Computed values

HSE06 gives ordered Mg0.5Hg0.5Se0.75Te0.25 [R3m, No. 160] a theoretical energy band gap of 0.84 eV. As measured, ZnO2 (Pa-3) has a band gap of 4.6 eV (nanostructure, optical absorption). DD-r2SCANH predicts that ZnO2 [Pa-3] (+0.5% biaxial strain in the (110) plane) (remark: doubtful: the k-points may have missed a band edge, or a crossing of bands) has a theoretical energy band gap of 5.76 eV. HSE06 gives Y2Co3RuP4 [C222] a theoretical energy band gap of 0.00 eV. r2SCAN+D3(BJ) gives Hf3Se4Te2 [C2/m] (-3% biaxial strain in the (100) plane) a theoretical energy band gap of 0.00 eV.